formula; space group; case; theory; remark; effective mass of electrons [mₑ]; experiment
tantala; Pmmn; uniaxial strain ∥ [010]: +2.25%; PBE; doubtful; 0.44; -
lithium tetrabromoaluminate; Cmmm; -; r2SCAN; -; 0.36; -
MoW2O9; Cmmm; (001) biaxial strain, ε = +2.25%; PBE; doubtful: the gap is so narrow that the bands may be inverted; 0.24; -
Sc6Se2Te7; C2/m; -; rev-vdW-DF2; doubtful; 0.49; -
In2ScYN4; P2/m; -; LDA; -; 0.33; -
SiCO4; C2; -; PBEsol; -; 3.48; -
ordered Sc0.5In0.5N; R-3m; uniaxial strain ∥ [0001]: +1.5%; PBE; doubtful; 0.68; -
ordered Mg0.4Zn0.6S; R3m; (0001) biaxial strain, ε = -1.5%; PBE; -; 0.20; -
Hf2GeSiO8; I-4; -; LDA; -; 1.20; -
InGaO3; R-3; at 4 GPa; PBEsol; -; 0.19; -
hydrogen chloride; I4mm; pressure: 3 GPa; rev-vdW-DF2; -; 0.58; -
GaCsF4; I-4m2; -; SCAN; -; 0.60; -
ordered WS1.5Te0.5; P3m1; uniaxial strain ∥ [1-100]: +1%; rev-vdW-DF2; -; 0.44; -
ordered Na0.5Li0.5C; Imm2; (010) biaxial strain, ε = +3%; PW91; -; 0.79; -
ZnHgCdSe3; Imm2; -; PW91; doubtful: the gap is so narrow that the bands may be inverted; 0.03; -
BaCaTi2O6; P4mm; -; MS2; doubtful; 0.75; -
TiCu4S4; I-42m; (001) biaxial strain, ε = -1.5%; PBEsol; -; 0.78; -
Al2YScO6; P-3m1; (0001) biaxial strain, ε = -2%; LDA; doubtful; 0.43; -
Mg2CaBa3B3O9F3; R3; -; PBE; -; 0.51; -
Sr7CaTi8O24; Pm-3m; +1% biaxial strain in the (111) plane; PBE; -; 0.59; -
ZrAl2SrO6; I-42m; fixed BaAl2ZrO6 cell; r2SCAN; doubtful; 1.35; -
wurtzite indium phosphide; P63mc; -; r2SCAN; -; 0.08; InP (P63mc): electron mass 0.078 m_e (nanostructure, along c, magneto-photoluminescence up to 29 T)
Si2CN4; Aea2; +2% biaxial strain in the (001) plane; PBEsol; doubtful; 1.00; -
ordered Ge0.5Si0.5O2; Cmmm; pressure: 2 GPa; GLLB-SC; -; 0.37; -